Computed values

Within G₀W₀@r2SCAN, Bi$_{2}$OF$_{4}$ (C2/c) is found to have a calculated band gap by G0W0 of 6.47 eV.

Within band alignment (HSE06, as a correction to r2SCAN+rVV10), the (110) facet of Sr$_{2}$CaTi$_{3}$O$_{9}$ (P4/mmm) (atoms: as cut, against: water) is found to have a margin for making hydrogen at pH 7 by HSE06 of -1.52 eV, a margin for making oxygen at pH 7 by HSE06 of 3.66 eV and a limiting margin for splitting neutral water by HSE06 of -1.52 eV.

SrP2 (P21/c) was studied in HSE, where its calculated least direct gap equals 1.72 eV, its calculated band gap with spin-orbit coupling equals 1.44 eV, its density equals 3.39 g/cm³ and its energy above competing phases equals 1 meV/atom. In experiments on it, the smallest direct gap is 1.5 eV (UV-vis spectroscopy) and the band gap is 1.3 eV (UV-vis spectroscopy).

tetragonal WSi$_{2}$ was studied in r²SCAN, where its volume equals 13.4 Å³ per atom. In experiments on WSi2 (I4/mmm), the volume is 13.48 Å³/atom (diffraction).

Cu2HgSiSe4 (Pmn21) was studied in HSE, where its calculated least direct gap equals 1.08 eV, its density equals 6.11 g/cm³ and its energy above competing phases equals -24 meV/atom. Experiment gives it a density of 6.248 g/cm³ (wurtz-stannite, 300 K, X-ray).

Within r2SCAN+rVV10, a neutral V$_{\mathrm{Br}}$ center in Na$_{2}$SbBr$_{5}$ (C2) is found to have a change of the net moment by a vacancy of 0.00 μB.

Within r²SCAN, TaIr$_{3}$Al$_{2}$ (P$\bar{3}$m1) is found to have a density of 15.23 g/cm³, an energy above competing phases of 206 meV/atom, a cohesive energy of 6.82 eV/atom and a states at Fermi level of 0.29 per eV per atom.

Ca$_{16}$SnV$_{15}$O$_{48}$ (P$\bar{1}$) was studied in r2SCAN+U (remark: the magnetic order is undecided), where its magnetic moment equals 0.19 μB per atom.

LaNbO$_{3}$(TeO$_{3}$) (P$\bar{1}$) was studied in r²SCAN, where its volume equals 14.6 Å³ per atom. When it is measured, the volume is 14.45 Å³/atom (diffraction).

The (31$\bar{1}$) facet of In$_{3}$Te$_{2}$Se$_{2}$ (C2/m) was studied in r2SCAN+rVV10, where its work function equals 4.70 eV.

Zr$_{3}$Nb$_{2}$Ge$_{3}$ (P6$_{3}$/mcm) was studied in RPBE (remark: −1.99 eV on another face), where its adsorption energy of CO by RPBE equals -2.323 eV.

The (101) facet of CdAu$_{2}$GeTe$_{2}$S$_{2}$ (C2) was studied in r²SCAN (remark: on (101), next to Au), where its barrier to splitting adsorbed H2 in r2SCAN equals 0.63 eV, its barrier to splitting gaseous H2 in r2SCAN equals 0.555 eV, its energy of H2's fragments side by side in r2SCAN equals 0.33 eV and its transition-state energy for splitting H2 in r2SCAN equals 0.56 eV.